Calculated properties

## tetragonal ordered Sn0.25Si0.75 [P-4m2]
PET-OMAD-S (machine-learned potential) results
volume per atom: 23.2 Å³/atom

## orthorhombic Rh1 Ru11 [Amm2]
r²SCAN+D3(BJ) results
volume per atom: 13.4 Å³/atom

## trigonal S3 Se1 Sn1 Ti1 [P3m1], under biaxial strain of -4.5% in the (0001) plane
PBE+D3(BJ) results
volume per atom: 19.7 Å³/atom

## tetragonal As1 In3 P2 [I-4m2]
MACE-MPA-0+D3(BJ) (machine-learned potential) results
volume per atom: 26.8 Å³/atom

## tetragonal ordered Zn0.5Cd0.25Hg0.25S [P-42m]
PET-OMat-S (machine-learned potential) results
volume per atom: 23.2 Å³/atom

## monoclinic Al1 Ga1 O3 [Cm], +2% [001] uniaxial strain
GGA-PBEsol results
volume per atom: 10.1 Å³/atom

## hexagonal Bi1 Br1 Cd2 [P-6m2]
PET-OMat-S (machine-learned potential) results
volume per atom: 30.9 Å³/atom

## trigonal Mo2 N3 Ti1 [P-3m1], at 1.5 gigapascals
GGA-PBEsol results
volume per atom: 9.6 Å³/atom

## hexagonal Fe3 Mn3 Pb2 [P-6m2]
GGA-PBEsol results
volume per atom: 14.1 Å³/atom

## hexagonal B1 Si1 Sn1 Zr6 [P-6]
PET-OMat-S (machine-learned potential) results
volume per atom: 19.8 Å³/atom

## VNbO4 [Pc]
SevenNet-0 (machine-learned potential) results
volume per atom: 11.7 Å³/atom

## trigonal C3 Cr1 Hf1 W1 [P3m1]
GGA-PBE results
volume per atom: 10.6 Å³/atom

## monoclinic B2 N1 P1 [Cm]
GGA-PBE results
volume per atom: 9.8 Å³/atom

## hexagonal Co1 Si1 Ti1 [P-62m], -2% [1-100] uniaxial strain
GGA-PBEsol results
volume per atom: 12.5 Å³/atom

## Ba2ZrNbO6 [P4/mmm]
GGA-PBE results
volume per atom: 14.6 Å³/atom

## hexagonal As2 B1 Ga1 [P-6m2]
LDA results
volume per atom: 21.5 Å³/atom

## orthorhombic Ag1 Ca1 [Cmcm]
r²SCAN results
volume per atom: 26.9 Å³/atom
expt.: volume = 27.05 Å³/atom (diffraction)

## Hg2PBr [R3m]
LDA results
volume per atom: 27.7 Å³/atom

## cubic ordered Hf0.75Ti0.25N [Pm-3m]
GGA-PBEsol results
volume per atom: 10.9 Å³/atom

## cubic Fe3 Si1 [Fm-3m]
GGA-PBEsol results
volume per atom: 10.6 Å³/atom
expt.: volume = 11.34 Å³/atom (diffraction)

## tetragonal Se5 Sn1 W1 [I4mm]
GGA-PBEsol results
volume per atom: 45.0 Å³/atom

## monoclinic Nb1 V1 W2 [C2/m]
GGA-PBE results
volume per atom: 15.9 Å³/atom

## Sb [Pm-3m], at 4.5 GPa
WC results
volume per atom: 27.1 Å³/atom
expt.: Sb (Pm-3m) at ambient pressure: volume = 31.55 Å³/atom (diffraction)

## rhombohedral K1 Ni1 O9 P3 [R3]
PBE+U results
volume per atom: 15.3 Å³/atom
expt.: volume = 14.58 Å³/atom (diffraction)

## marcasite-type RuTe2, +2.4% [100] uniaxial strain
TPSS results
volume per atom: 23.4 Å³/atom
expt.: unstrained RuTe2 (Pnnm): volume = 22.66 Å³/atom (diffraction)

## tetragonal Cd1 H2 Li1 [P4/mmm]
r²SCAN+D3(BJ) results
volume per atom: 11.5 Å³/atom

## rhombohedral C2 Ge1 Si2 [R3m], at 3 gigapascals
LDA results
volume per atom: 11.8 Å³/atom

## cubic Cu1 In2 O4 [Fd-3m]
MACE-MPA-0 (machine-learned potential) results
volume per atom: 13.2 Å³/atom
expt.: Cu1 In2 O4 (I4/mmm): volume = 13.51 Å³/atom (diffraction)

## tetragonal Ag1 Cl1 [I4_1/amd]
GGA-PBEsol results
volume per atom: 23.4 Å³/atom
expt.: Ag1 Cl1 (Fm-3m): volume = 21.33 Å³/atom (diffraction)

## orthorhombic Co1 Na1 O2 [Pmmn]
MACE-MPA-0+D3(BJ) (machine-learned potential) results
volume per atom: 10.3 Å³/atom

## half-Heusler HfNiSi, at 4 gigapascals
r²SCAN results
volume per atom: 15.4 Å³/atom

## tetragonal Ag5 F1 I4 [I4/mmm]
GFN1-xTB (tight binding) results
volume per atom: 28.1 Å³/atom